First-principles data

[r2SCAN] La-Ir compound LaIr [P6_3/mmc]: theoretical density = 10.96 g cm⁻³, energy relative to the most stable decomposition products = -34 meV atom⁻¹, atomisation energy per atom = 6.33 eV per atom, DOS at EF = 0.35 per eV per atom
[r2SCAN] Ba-Rh compound Ba2Rh3 [Cmce]: bulk modulus B = 61 GPa
[DD-r2SCANH with spin-orbit coupling] fergusonite NbO4Y: calculated energy band gap = 6.11 eV [expt.: optical gap = 4.4 eV (at an unstated temperature, from Tauc plots of transmittance, on a single crystal)]
[r2SCAN] CsF7Rb2Si [P4/mbm]: formation energy from the elements = -3.33 eV per atom
[r2SCAN] Pd-Zr-Ga compound Pd2ZrGa [Fm-3m], (311) slab: surface formation energy = 1.65 J/m^2
[r2SCAN, against HSE06's band edges] Bi2O10Se3 [C2/c], germanium incorporated on the bismuth sublattice (GeBi): donor transition level below the conduction band minimum = 2.48 eV, energy of the defect's acceptor level (E_VBM = 0) = 2.52 eV, ionisation energy of the defect's deepest level with respect to the closer band edge = 2.48 eV, defect-related photoluminescence (PL) peak energy = 1.18 eV, defect capture barrier Eb (classical) = 0.20 eV
[a search for surface states (r2SCAN+rVV10)] Cd3Cl3P [P-3m1] (remark: may differ on a face or cut of like energy): surface band gap (semilocal DFT) = 1.60 eV
[r2SCAN] CaTaO2N [Pnma]: calculated energy band gap = 1.10 eV [expt.: optical gap = 2.48 eV (powder, 298 K, approximate absorption onset, UV-Vis reflectance)]
[the study of a defect (r2SCAN, against HSE06's band edges, with one trapped carrier's self-interaction removed)] ordered Sn0.75Ge0.25O2 [Immm], interstitial chlorine atom (Cl(i)): ΔEf of the defect at midgap under optimal growth conditions for its formation = 6.23 eV, interstitial E_f at EF = Eg/2 (elemental chemical potential) = 5.03 eV
[r2SCAN+rVV10] scandium rhenium oxide (ScRe2O6) [P2_1/c], (11-1) slab: work function φ = 5.50 eV
[r2SCAN+rVV10] Ag2O4SiZn [Pc]: G-modulus = 18 GPa, modulus of elasticity in tension = 52 GPa
[r2SCAN] lanthanum rhodium germanide (LaRhGe) [Pnma]: mean atomic volume = 20.4 A^3/atom
[r2SCAN] dysprosium copper germanide (DyCu2Ge2) [I4/mmm], (104) slab: surface formation energy = 1.19 J/m^2
[an optimally tuned hybrid (PBE-based)] AlAsO4 [I-4]: optimally tuned short-range exact-exchange fraction = 35.3 %, ⟨r²⟩ − ⟨r⟩² of the Wannier function used for tuning = 1.40 Å²
[r2SCAN] GeS2 [I-42d]: G-modulus = 16 GPa, modulus of elasticity in tension = 40 GPa [expt.: GeS2 (amorphous): shear modulus = 6.06 GPa (glass, listed for glass transition range), Young's modulus = 20 GPa]
[DD-r2SCANH with spin-orbit coupling] CLaO [C2/m]: DD-r²SCANH direct–fundamental gap difference Eg,dir − Eg = 0.00 eV
[r2SCAN] NaMoN2 [Pbca]: mean atomic volume = 14.9 A^3/atom
[r2SCAN] baddeleyite-type NOTa: formation energy from the elements = -2.18 eV per atom
[r2SCAN] MnIr2 [I4/mmm]: weighted surface energy of the Wulff shape = 2.387 J/m^2, flatness of the equilibrium crystal shape = 1.03, elongation of the equilibrium crystal shape = 1, equilibrium crystal shape (ECS) sphericity Ψ = 0.92, E_f of a 5 nm nanoparticle = -0.008 eV per atom
[r2SCAN] CoNi6Al [P4/mmm], (112) surface: surface formation energy = 2.14 J/m^2
[r2SCAN] Co5Ga3 [Cmmm]: magnetic moment = 0.76 μ_B/atom
[HSE06] O5Si2Sr [Cmce]: electron complexity factor (HSE06) = 1, HSE06 conduction-band effective mass in the light-mass direction = 0.38 m0, HSE06 electron effective mass along the heaviest direction = 0.57 m0, HSE06 minimum direct CB1–CB2 splitting near the CBM = 0.62 eV, assured electron Fermi-surface complexity factor Nv*K* at the HSE06 level = 1, assured DOS mass md* for electrons from HSE06 = 0.44 m0
[r2SCAN] Ba2LaCu3O7 [Pmmm]: theoretical density = 6.64 g cm⁻³, energy relative to the most stable decomposition products = 5 meV atom⁻¹, atomisation energy per atom = 5.07 eV per atom, DOS at EF = 0.23 per eV per atom
[r2SCAN] Sr-Ni-Zn compound SrNi2Zn [Pmma], (001) slab, no spin: surface formation energy = 0.48 J/m^2
[r2SCAN+rVV10] Ra4Sb4Se11 [Pnnm]: theoretical density = 6.22 g cm⁻³, energy relative to the most stable decomposition products = -9 meV atom⁻¹, atomisation energy per atom = 3.69 eV per atom
[the Bethe-Salpeter equation (on r2SCAN's bands, from HSE06's gap)] BaCaMoO6Sr [F-43m], gap: HSE06: first bright exciton energy (based on the HSE06 gap) = 3.05 eV
[the single-layer tool (HSE06, on r2SCAN+D3's structure)] SbSe2 [C2/m], orbitals: Sb Se: free-standing single-layer band gap calculated with the HSE06 hybrid functional = 1.70 eV
[PBEsol against the same mixture relaxed again] scandium manganese silicide (ScMnSi2) [Pbam], compare: mixture: PBEsol energy relative to the mixture of competing phases = -8 meV atom⁻¹
[r2SCAN] lanthanum magnesium gallium oxide (LaMgGa3O7) [Cmm2]: mean atomic volume = 13.4 A^3/atom
[r2SCAN] Ni-Ir compound Ni2Ir [Immm], (015) slab: work function φ = 4.95 eV
[r2SCAN+rVV10] Cd7ZnTe8 [F-43m]: magnetic moment = 0.00 μ_B/atom
[r2SCAN] strontium lead tantalum oxide (Sr7PbTa32O88) [P312]: magnetic moment = 0.00 μ_B/atom